Crystal	Space group	System	Theory	Result	measured
La2ScAlO6	P4/mmm	-	PBEsol	lattice constant a 3.928 Å; lattice constant c 7.725 Å; density 6.208 g/cm³; mean distance to the nearest neighbour 2.068 Å	-
Na2S	Fm-3m	-	LDA	lattice constant a 6.391 Å; density 1.986 g/cm³; mean distance to the nearest neighbour 2.767 Å	a = 6.53 Å (fluorite, X-ray diffraction), density 1.856 g/cm³ (C1)
NiAl6	R-3m	-2.4% biaxial strain parallel to (0001)	PBEsol	lattice constant a 2.747 Å; lattice constant c 46.80 Å; density 3.592 g/cm³; mean distance to the nearest neighbour 2.621 Å; shortest distance from Al to its first shell of neighbours 2.451 Å; longest distance from Al to its first shell of neighbours 2.876 Å	-
Au2O3I	R-3m	12 GPa	PBEsol	lattice constant a 6.222 Å; lattice constant c 15.85 Å; density 10.67 g/cm³; mean distance to the nearest neighbour 2.136 Å; shortest distance from O to its first shell of neighbours 1.999 Å; longest distance from O to its first shell of neighbours 2.245 Å	-
Ag3Sb	Pmm2	-0.8% uniaxial strain along [100]	r²SCAN	lattice constant a 3.164 Å; lattice constant b 4.727 Å; lattice constant c 5.255 Å; density 9.411 g/cm³; mean distance to the nearest neighbour 2.924 Å; shortest distance from Sb to its first shell of neighbours 2.965 Å	Ag3Sb (Pmm2): a = 2.979, b = 4.813, c = 5.215 Å (diffraction, on the paper's own axes); Ag3Sb (dyscrasite, Pmm2): density 9.712 g/cm³ (measured on natural mineral)
Cd2SnZnO4	Pm	-2.4% biaxial strain in the (001) plane	r2SCAN+D3(BJ)	lattice constant a 5.672 Å; lattice constant b 3.338 Å; lattice constant c 6.119 Å; density 6.791 g/cm³; mean distance to the nearest neighbour 2.037 Å; shortest distance from Zn to its first shell of neighbours 1.920 Å	-
FePd2Pt	Pmmm	+1.6% [010] uniaxial strain	PBEsol	lattice constant a 2.691 Å; lattice constant b 3.888 Å; lattice constant c 5.408 Å; density 13.61 g/cm³; mean distance to the nearest neighbour 2.658 Å; shortest distance from Pt to its first shell of neighbours 2.691 Å	-
AuIn2Sn2	C2/c	+2.4% uniaxial strain along [001]	PBE	lattice constant a 6.679 Å; lattice constant b 11.75 Å; lattice constant c 6.691 Å; density 8.414 g/cm³; mean distance to the nearest neighbour 2.902 Å; shortest distance from Sn to its first shell of neighbours 2.877 Å	-